Computed values

[SevenNet-l3i5+D3(BJ) (machine-learned potential)] LaAgOTe [P3m1]: formation energy from the elements = -1.53 eV atom⁻¹
[GFN1-xTB (tight binding)] ordered Al0.6Ga0.4P0.2As0.8 [R3m]: lowest zone-center optical phonon frequency (negative if imaginary) = 39.77 cm-1
[DFT (PBE)] Pd3HgCd3Sn [Pm], under biaxial strain of +2% in the (100) plane (remark: doubtful): longest Pd bond length in the first coordination shell = 3.432 Å
[DFT (PBEsol)] Si2GeO6 [C2]: effective mass of electrons = 0.52 m0
[DFT (r2SCAN)] Al2NP [P-4m2]: hole effective mass (harmonic mean over directions) = 0.486 m0, Voigt–Reuss–Hill shear modulus = 72.12 GPa, Young's modulus (Voigt–Reuss–Hill average) = 183.2 GPa, stiffness matrix element C11 = 252.0 GPa, stiffness matrix element C12 = 67.11 GPa
[WC] Cs2TeBrF6 [Fm-3m]: density of states N(E) averaged over approximately EF ± 0.2 eV = 0.403 states/eV per atom
[DFT (PBE)] NaZnSb [P4/nmm]: atomic volume = 25.0 Å³ per atom [observed: volume = 24.61 Å³/atom (diffraction)]
[DFT (PBEsol)] InCo3BiS2 [R-3m], under biaxial strain of -1.5% in the (0001) plane: net magnetic moment μ = 0.11 μB per atom
[DFT (PBE)] Co2HfWO8 [Amm2] (remark: not the ground state): atomic volume = 14.0 Å³ per atom
[DFT (PBEsol)] TiReS4, freestanding sheet, -0.75% in-plane biaxial strain: work function = 5.79 eV
[RPBE] ordered Hf0.25Zr0.75O2 [P-42m] (remark: doubtful): hole effective mass (harmonic mean over directions) = 1.683 m0
[revPBE] TaNbFe4In2 [R-3m], +2.4% biaxial strain in the (0001) plane, other dimensions held (remark: doubtful): density of states N(E) averaged over approximately EF ± 0.2 eV = 0.271 states/eV per atom